Simulation summary

At the DFT (r2SCAN) level, Ni₂P₂Th (space group P4/nmm) shows a V/N of 15.1 A^3/atom.

At the DFT (r2SCAN) level, SrAuBi (space group P63/mmc) (+1% biaxial strain in the (10-10) plane) (remark: without LO-TO splitting) shows a maximum zone-center phonon frequency (no LO-TO splitting) of 122 cm⁻¹.

At the DFT (PBEsol) level, GeSSeSn (space group Amm2) (P = 6 GPa) shows a calculated band-gap energy of 0.00 eV.

At the DFT (LDA) level, Al₂As₃Cr₆GaMg (space group P-6m2) (-0.5% (0001) biaxial strain) shows a DOS near EF (about ±0.4 eV) of 0.728 states/eV per atom.

In experiments on MgO3Ti (R-3) at ambient pressure, the band gap is 3.7 eV (298 K). At the hybrid DFT (HSE06) level, MgO₃Ti (space group P4mm) (P = 10 GPa) shows a calculated band-gap energy of 4.41 eV.

At the DFT (PBEsol) level, Nb₃S₈V₃ (space group Pm) (+2.4% (100) biaxial strain) shows a largest S–ligand distance in the first coordination shell of 2.707 angstrom and a strain component in the direction normal to (100) of -1.928 %.

At the DFT (PBEsol) level, MoNi₂Si₂Ti (space group Pmc2₁) shows a V/N of 12.6 A^3/atom.

At the DFT (r2SCAN) level, C₃NTi₄ (space group Pm-3m) (+3% [001] uniaxial strain) shows a DOS near EF (about ±0.2 eV) of 0.209 states/eV per atom, a strain energy Es of 12.32 meV atom⁻¹ and a longitudinal stress in uniaxial tension (+) or compression (−) of 12.59 GPa.

According to MS2, a sheet of Ga2SeS (+3% biaxial strain in its plane) (remark: doubtful) has an E_vac − E_VBM of 6.02 eV.

According to DFT (PBEsol), Al₃N₈V₃ (space group Pm) (+1.5% (100) biaxial strain) has a lattice constant a of 7.442 angstrom, a b of 3.223 angstrom, a c-axis length of 7.908 angstrom, a density ρ of 3.437 g cm⁻³, a nearest-neighbor distance averaged over all atoms of 1.808 angstrom and a d_min(V–first shell) of 1.711 angstrom.

According to DFT (PBEsol), MnFe3Pt2Pd2 (space group Pmmm) (+2.4% uniaxial strain along [100]) has a V/N of 13.5 A^3/atom.

In the lab, SrTe (Fm-3m) shows a smallest direct gap of 3.6 eV (optical spectroscopy). At the GW (G0W0 from PBE) level, rock-salt SrTe shows a calculated Eg (direct) of 3.662 eV.

According to DFT (PBEsol), ClScTe₃Zn₂ (space group P-6m2) has a V/N of 23.2 A^3/atom.

At the DFT (PBEsol) level, Pb2ScNbO6 (space group Amm2) shows a hole effective mass mh* harmonically averaged over directions of 0.573 m_e, a Hill-averaged shear modulus GH of 48.79 GPa, an E_VRH of 127.3 GPa, a Hill-averaged Poisson ratio of 0.304 and a longitudinal wave speed cL in a polycrystal of 4.698 km s⁻¹.

When In0.75Ga0.25P (P63mc) is measured, the band gap is 1.6 eV (nanostructure, 10 K, photoluminescence assigned to band-to-band emission). At the HSE06@PBE level, In3GaP4 (space group P3m1) (-1% uniaxial strain along [1-100]) shows a calculated Eg (direct) of 1.121 eV.

At the DFT (PBE) level, N₆Nb₂Ti₃V (space group Amm2) shows a formation energy per atom of -1.36 eV/atom.

At the DFT (LDA) level, AgLiNb₂O₆ (space group R3) shows a V/N of 11.3 A^3/atom.

At the DFT (PBE) level, AsGa₂P (space group P-4m2) (lattice fixed to that of In₂PAs) shows a frequency of the lowest Γ-point optical mode (negative values denote imaginary frequencies) of 90.24 cm⁻¹.

According to DFT (PBE), Ba2Ag2PBi (space group P-6m2) has a calculated band-gap energy of 0.00 eV.

According to TPSS, CSiSn₂ (space group P-4m2) has a V/N of 21.7 A^3/atom.

At the DFT (PBEsol) level, AlLaN₃Sc (space group P3m1) shows a V/N of 12.2 A^3/atom.

At the DFT (PBEsol) level, rock-salt BiGd (+0.8% (111) biaxial strain) (remark: doubtful: the average over energy may be far from the value at the Fermi level itself, and can even change the other way) shows a DOS near EF (about ±0.2 eV) of 0.198 states/eV per atom, a ⟨vF⟩ of 3.935 10⁵ m/s and a degree of spin polarisation around EF of -14.03 %.

According to PET-OMat-S (machine-learned potential), C₅W₆ (space group C2/m) (remark: without LO-TO splitting) has a maximum zone-center phonon frequency (no LO-TO splitting) of 710 cm⁻¹.

At the optB88-vdW level, Pt2AgZn (space group Pmmm) shows a shear sound speed (polycrystalline) of 1.577 km s⁻¹ and an elastic-constant Debye temperature TD of 211.7 K.

According to MACE-MPA-0 (machine-learned potential), HfO₉Pb₃Ti₂ (space group Cmmm) has a frequency of the lowest Γ-point optical mode (negative values denote imaginary frequencies) of -179.8 cm⁻¹.

At the DFT (r2SCAN) level, O₆Pb₂SnTi (space group P4mm) shows a calculated band-gap energy of 2.75 eV.

According to LAK, α-Sn (space group Fd-3m) (+1% biaxial strain in the (001) plane, other dimensions held) has a DOS near EF (about ±0.2 eV) of 0.044 states/eV per atom, a strain energy Es of 1.992 meV atom⁻¹ and a ⟨σ∥⟩ (tension positive) of 0.785 GPa.

At the r²SCAN+rVV10 level, Al₃O₆Sc (space group P-3m1) shows a hole effective mass mh* harmonically averaged over directions of 0.838 m_e.

At the DFT (r2SCAN) level, MgN₂Sn (space group R3m) shows a V/N of 14.1 A^3/atom.

According to DFT (PBE), AlInO₃ (space group P6₃/mmc) (P = 3 GPa) has a calculated band-gap energy of 2.48 eV.

As measured, unstrained O2Ti (phase not stated) has a band gap of 3.2 eV (pure). According to DFT (PBEsol), O₂Ti (space group P3₂21) (lattice fixed to that of SnO₂) has a calculated band-gap energy of 3.57 eV.

According to PBE+D3, O₂SnZn (space group P4mm) (remark: doubtful) has an electron effective mass of 0.32 m_e.